We ran PBEsol on O3-NaTiO$_2$ (R$\bar{3}$m, #166) (remark: without LO-TO splitting) and found that its highest Γ-point phonon frequency is 595 cm⁻¹.
We ran PET-OMAD-S (machine-learned potential) on tetragonal LuAu$_2$ (I4/mmm, #139) (remark: without LO-TO splitting) and found that its highest Γ-point phonon frequency is 123 cm⁻¹.
When GeSSe (P3m1) is calculated with PET-OMat-S+D3(BJ) (machine-learned potential) (remark: without LO-TO splitting), the highest Γ-point phonon frequency is 347 cm⁻¹.
When MgSiO3 (R-3c) is calculated with MACE-MPA-0+D3(BJ) (machine-learned potential) (remark: without LO-TO splitting), the highest Γ-point phonon frequency is 1029 cm⁻¹. As measured, MgSiO3 (R-3) has a highest zone-centre phonon of 802 cm⁻¹ (powder, 293 K, Raman spectroscopy).
We ran PET-OMat-S (machine-learned potential) on rhombohedral ScAl$_2$GaN$_4$ (R$\bar{3}$m, #166) (remark: without LO-TO splitting) and found that its highest Γ-point phonon frequency is 735 cm⁻¹.
We ran PBEsol on rhombohedral LiAsH$_6$ (R$\bar{3}$, #148) (remark: without LO-TO splitting) and found that its highest Γ-point phonon frequency is 1824 cm⁻¹.
We ran PET-OMAD-S (machine-learned potential) on tetragonal RuTaAl$_2$ (I4/mmm, #139) (remark: without LO-TO splitting) and found that its highest Γ-point phonon frequency is 341 cm⁻¹.
We ran PET-MAD-S 1.6 (machine-learned potential) on Ti2NbCN2 (I4/mmm) (remark: without LO-TO splitting) and found that its highest Γ-point phonon frequency is 589 cm⁻¹.
When hexagonal LiIS$_3$ (P6$_3$, #173) is calculated with PBEsol+D3 (remark: without LO-TO splitting), the highest Γ-point phonon frequency is 551 cm⁻¹.
We ran PBEsol on cubic YAu (Pm$\bar{3}$m, #221) (on the lattice of ScAu) (remark: without LO-TO splitting) and found that its highest Γ-point phonon frequency is 164 cm⁻¹.
When TiAgAl2 (P4/mmm) is calculated with PBE (remark: without LO-TO splitting), the highest Γ-point phonon frequency is 283 cm⁻¹.
When tetragonal ScGa$_2$AlN$_4$ (P$\bar{4}$2m, #111) is calculated with PBEsol (remark: without LO-TO splitting), the highest Γ-point phonon frequency is 692 cm⁻¹.